AgZn2InSe4 (Pm)
functional: r2SCAN
cell volume per atom: 25.3 Å³/atom

ZrTeS2 (Pm)
functional: rev-vdW-DF2
cell volume per atom: 23.4 Å³/atom

LuIn2BiTe4 (P2/m)
functional: PBEsol
cell volume per atom: 31.9 Å³/atom

MnSe (P-3m1)
functional: rev-vdW-DF2
remark: not the ground state
cell volume per atom: 19.8 Å³/atom
lab value: MnSe (P63mc): volume 24.70 Å³/atom (diffraction)